DFT results

Measurements on BN (hexagonal (h-BN), P63/mmc) find a smallest direct gap of 6.45 eV (film, doped, 300 K, photocurrent excitation spectroscopy). r-BN (space group R3m) (at 3 GPa) was studied in DD-r²SCANH, where its computed smallest direct gap equals 7.172 eV.
monoclinic CdNaCsO2 (space group C2/m) was studied in DFT (LDA), where its computed smallest direct gap equals 1.156 eV.
In experiments on Si (Cmcm), the smallest direct gap is 1.39 eV (powder, optical absorption edge). open-framework Si (Si24) was studied in GW (G₀W₀@r²SCAN), where its computed smallest direct gap equals 1.134 eV.
Within PBE0, β-SeO2 (space group Pmc21) (-0.8% biaxial strain in the (001) plane) is found to have a computed smallest direct gap of 6.254 eV.